DFT results

Cs2SnI6 [No. 225] (uniaxial [111] strain of +2%, laterally clamped) was studied in PBE+D3(BJ), where its calculated direct band gap equals 0.309 eV.

FeCoNi2 [No. 25] (biaxially strained by -3% in the (001) plane) was studied in PBEsol, where its density of states N(E) averaged over approximately EF ± 0.2 eV equals 0.729 states/eV per atom, its spin polarization near the Fermi level equals -55.99 %, its maximum local spin moment equals 2.719 μ_B, its energy relative to the unstrained structure equals 21.01 meV atom⁻¹ and its average in-plane stress (tensile positive) equals -10.62 GPa.

Within PBEsol, Ru3Co [P-6m2] is found to have a maximum local spin moment of 0.000 μ_B.

Within PBEsol, ordered Ge1.5Si1.5N4 [No. 174] (biaxially strained by -2% in the (0001) plane) is found to have a cell volume per atom of 11.2 Å³ per atom.

Pb2BiAsO6 [No. 123] was studied in PBEsol, where its cell volume per atom equals 14.3 Å³ per atom.

MoN [P63/mmc] (-2.4% biaxial strain in the (0001) plane) was studied in PBEsol (remark: without LO-TO splitting), where its maximum zone-center phonon frequency (no LO-TO splitting) equals 650 cm⁻¹.

Within BLYP, CrMoN2 [No. 164] (under uniaxial strain of +2.25% in the [1-100] direction) is found to have a cell volume per atom of 9.7 Å³ per atom.

Within GW (G0W0@PBE), ordered Sn0.25Si0.75C [No. 215] (under uniaxial strain of -1% in the [111] direction) is found to have a calculated direct band gap of 2.425 eV.

Cu2HgSnSe4 [No. 82] was studied in r2SCAN (remark: doubtful: it includes the strain energy of another functional's geometry), where its E_form equals -0.33 eV atom⁻¹.

Mg4Bi2Se [P4/mmm] was studied in LDA, where its cell volume per atom equals 27.0 Å³ per atom.

Within SevenNet-l3i5 (machine-learned potential), In2Al5Sb7 [No. 119] is found to have a bulk modulus B of 42 GPa.

Hf3ZrTi2N6 [No. 6] (biaxially strained by +1.5% in the (001) plane) was studied in PBE, where its a equals 5.554 angstrom, its length of lattice vector b equals 3.204 angstrom, its length of lattice vector c equals 7.641 angstrom, its volumetric mass density equals 9.848 g/cm^3, its mean distance to the closest neighbouring atom equals 2.207 angstrom and its shortest Ti–X distance (X in the first shell) equals 2.174 angstrom.

Within PBEsol, Ge2SiN4 [No. 122] (biaxially strained by -1% in the (001) plane) is found to have an electron effective mass m* of 0.31 mₑ.

In the lab, Si0.5Ge0.5 (diamond-type random alloy, Fd-3m) shows a highest zone-centre phonon of 490 cm⁻¹ (film, 300 K, Raman scattering). Within LDA, SiGe [P-6m2] (+0.8% biaxial strain in the (10-10) plane) (remark: without LO-TO splitting) is found to have a maximum zone-center phonon frequency (no LO-TO splitting) of 488 cm⁻¹.

Experiment gives ThSi2 (P6/mmm) a density of 7.828 g/cm³ (hexagonal, X-ray) and a = 4.136, c = 4.126 Å (hexagonal). AlB2-type ThSi2 was studied in r2SCAN, where its volumetric mass density equals 7.815 g/cm^3, its mean distance to the closest neighbouring atom equals 2.638 angstrom, its a equals 4.114 angstrom, its length of lattice vector c equals 4.177 angstrom and its minimum distance from Th to any other atom equals 3.163 angstrom.

Within PET-OMat-S (machine-learned potential), nickeline (NiAs) [No. 194] (P = 10 GPa) (remark: without LO-TO splitting) is found to have a maximum zone-center phonon frequency (no LO-TO splitting) of 318 cm⁻¹.